Calculated properties

* rhombohedral ordered Rb0.8K0.2H [No. 166], -3% equibiaxial strain in (0001): DFT-r2SCAN lowest optical phonon at the zone centre (negative if imaginary) 34.75 cm⁻¹, mean electronic relative permittivity 2.669, long-wavelength refractive index (mean over directions) 1.634, birefringence (extraordinary less ordinary index) 0.005
* trigonal ordered Sn0.125Ge0.875 [No. 156]: DFT-PBEsol lowest optical phonon at the zone centre (negative if imaginary) 39.88 cm⁻¹, mean lattice thermal conductivity at 300 K 21.07 W/(m K), lattice thermal conductivity across the c axis at 300 K 23.51 W/(m K), lattice thermal conductivity along the c axis at 300 K 16.20 W/(m K), mean lattice thermal conductivity at 300 K with a single isotope of each element 22.89 W/(m K) [measured: Sn0.125Ge0.875 (alloy, Fd-3m): thermal conductivity = 5.2 W/(m K) (film, 700 nm, 295 K, Raman thermometry)]
* rhombohedral TiCoGe2Si2 [No. 160]: SevenNet-l3i5 (machine-learned potential) lowest optical phonon at the zone centre (negative if imaginary) 115.0 cm⁻¹
* rhombohedral Hf2GaC [No. 166]: SevenNet-l3i5 (machine-learned potential) lowest optical phonon at the zone centre (negative if imaginary) 103.2 cm⁻¹
* tetragonal scheelite BiVO4 [No. 88], +3% equibiaxial strain in (110): DFT-PBEsol lowest optical phonon at the zone centre (negative if imaginary) 13.86 cm⁻¹, mean electronic relative permittivity 6.968, long-wavelength refractive index (mean over directions) 2.640 [measured: unstrained BiVO4 (phase not stated): refractive index = 2.45 (single crystal, at 670 nm, mean refractive index)]
* cubic Hf3TiRh4Sb4 [No. 215]: DFT-HSE06 lowest optical phonon at the zone centre (negative if imaginary) 105.6 cm⁻¹
* orthorhombic ScHf4Ti [No. 38], -2.4% equibiaxial strain in (100): PET-OMat-S (machine-learned potential) lowest optical phonon at the zone centre (negative if imaginary) 83.37 cm⁻¹
* monoclinic ordered InP0.6As0.4 [No. 5]: DFT-r2SCAN lowest optical phonon at the zone centre (negative if imaginary) 67.67 cm⁻¹
* NbGa3 [I4/mmm], +1.6% uniaxial strain along [001]: HSEsol lowest optical phonon at the zone centre (negative if imaginary) 90.41 cm⁻¹
* trigonal TiNbNi2Zn2 [No. 164], [1-100] axis strained by +2%, remaining dimensions unchanged: DFT-PBEsol lowest optical phonon at the zone centre (negative if imaginary) 103.7 cm⁻¹
* L10 VPt, [001] axis strained by +2%, remaining dimensions unchanged: DFT-r2SCAN lowest optical phonon at the zone centre (negative if imaginary) 160.4 cm⁻¹
* orthorhombic MgScTiCSn [No. 47], +1.5% strain applied along the [010] axis: DFT-r2SCAN lowest optical phonon at the zone centre (negative if imaginary) 122.5 cm⁻¹
* CuAu-ordered CuInS2: DFT-PBEsol lowest optical phonon at the zone centre (negative if imaginary) 65.37 cm⁻¹
* trigonal ZnNbF6 [No. 149], +2.4% equibiaxial strain in (0001): DFT (LDA) lowest optical phonon at the zone centre (negative if imaginary) 111.0 cm⁻¹
* ZrNbSi2 [P21/m]: PET-OMat-S (machine-learned potential) lowest optical phonon at the zone centre (negative if imaginary) 146.7 cm⁻¹
* ZrPd3Au2 [Cmmm]: EAM (force field) lowest optical phonon at the zone centre (negative if imaginary) 77.99 cm⁻¹
* rhombohedral Ga5N2As2Sb [No. 160], +2% equibiaxial strain in (0001): DFT-PBEsol (remark: doubtful: differences from other cells or methods may come from unequal k-meshes, smearings or other settings) lowest optical phonon at the zone centre (negative if imaginary) 35.80 cm⁻¹
* SrCuAsF [P4/nmm]: DFT-r2SCAN lowest optical phonon at the zone centre (negative if imaginary) 63.25 cm⁻¹
* Nb5Cu [P4/mmm]: DFT-HSE06 lowest optical phonon at the zone centre (negative if imaginary) 75.41 cm⁻¹
* cubic HfAuMg2 [No. 216]: SevenNet-l3i5 (machine-learned potential) lowest optical phonon at the zone centre (negative if imaginary) 61.83 cm⁻¹
* 2H-GaAs, -3% equibiaxial strain in (11-20): GFN1-xTB (tight binding) lowest optical phonon at the zone centre (negative if imaginary) 40.26 cm⁻¹
* monoclinic InGa3AsSb3 [No. 8], under 1.5 GPa pressure: DFT-PBEsol lowest optical phonon at the zone centre (negative if imaginary) 38.16 cm⁻¹
* rhombohedral CdCN2 [No. 166]: DFT-PBEsol lowest optical phonon at the zone centre (negative if imaginary) 192.9 cm⁻¹, mean electronic relative permittivity 4.564, long-wavelength refractive index (mean over directions) 2.136, birefringence (extraordinary less ordinary index) 0.735
* 4H-Ag [P63/mmc], -2% biaxial strain in the (0001) plane: DFT-r2SCAN lowest optical phonon at the zone centre (negative if imaginary) 45.73 cm⁻¹
* tetragonal Y3PtZn2 [No. 123]: DFT-PBEsol lowest optical phonon at the zone centre (negative if imaginary) 69.45 cm⁻¹
* trigonal VSi4C5 [No. 156]: DFT-PBEsol lowest optical phonon at the zone centre (negative if imaginary) 101.4 cm⁻¹
* monoclinic As2TlO4F [No. 12]: DFT-PBEsol lowest optical phonon at the zone centre (negative if imaginary) -57.64 cm⁻¹, mean electronic relative permittivity 6.585, long-wavelength refractive index (mean over directions) 2.566
* trigonal MgLaCo2P2 [No. 164]: HSEsol lowest optical phonon at the zone centre (negative if imaginary) 111.1 cm⁻¹
* rhombohedral InB3As4 [No. 160], under 10 GPa pressure: DFT-r2SCAN lowest optical phonon at the zone centre (negative if imaginary) 27.73 cm⁻¹
* orthorhombic In2Al2NP3 [No. 38], -3% equibiaxial strain in (001): DFT-r2SCAN lowest optical phonon at the zone centre (negative if imaginary) 50.17 cm⁻¹
* cubic PdSi2 [No. 225]: DFT (LDA) lowest optical phonon at the zone centre (negative if imaginary) 251.6 cm⁻¹
* monoclinic LuBrI2 [No. 11]: DFT-r2SCAN lowest optical phonon at the zone centre (negative if imaginary) 23.31 cm⁻¹, mean electronic relative permittivity 3.814, long-wavelength refractive index (mean over directions) 1.953